[DD-RSH-CAM] Rb4SeTe [R-3m]: calculated lowest direct bandgap = 3.841 eV
[LDA] Bi2CaSO3 [Cm]: maximum zone-centre phonon frequency ω_max of the modelled cell = 469.6 cm-1
[MACE-MPA-0 (machine-learned potential)] PtCr [P4/mmm] (remark: not the ground state): E_f = -0.15 eV/atom
[HSE06] ThHfSi2O8 [I-4m2]: calculated band gap = 6.44 eV
[HSE06] Hg4SSe3 [Pm]: E_f = -0.28 eV/atom
[r²SCAN] Cs4PI [C2/m]: crystal density = 3.350 g/cm³, average nearest-neighbor distance = 3.579 Å, average distance from P to its 8 nearest neighbors = 3.624 Å
[HSE06] chalcopyrite ZnGeAs2: calculated lowest direct bandgap = 1.055 eV [measured: band gap = 1.15 eV (chalcopyrite, 300 K)]
[PBEsol] NbPb2ScO6 [Amm2]: transverse elastic wave velocity in the polycrystal = 2.503 km s⁻¹, Debye temperature from elastic constants = 347.9 K
[LDA+SOC] Co3Mo [I4/mmm], using the MoPt3 cell parameters: net magnetic moment μ = 0.60 Bohr magnetons per atom
[r²SCAN+D3(BJ)-ATM] Be2PN3 [Cmc21], uniaxial ε_[001] = +1.5%, ε⊥ = 0: energy relative to the unstrained structure = 3.166 meV per atom, axial stress under uniaxial loading (tensile positive) = 8.607 GPa
[r²SCAN] MnCd2I5Cl [Cm], uniaxial ε_[100] = +3%, ε⊥ = 0: max. atomic spin moment ms = 4.540 μB
[LDA] Sn5Mg [P-62m]: cell volume per atom = 24.8 Å3/atom
[mBEEF] Ru2LiSi [Fm-3m], using the LiCo2Si cell parameters: calculated band gap = 0.00 eV
[r²SCAN] FeV3 [Pm-3n], ε_biax = -2.25% in the (001) plane: lowest ω_opt(Γ) (< 0 if imaginary) = 181.3 cm-1
[PBEsol] PdTi2N [R-3m]: compression modulus = 203 GPa
[r²SCAN] ZnSe (remark: without LO-TO splitting): top zone-centre optical mode = 204 cm-1 [measured: highest zone-centre phonon = 207 cm⁻¹ (zincblende, Raman scattering)]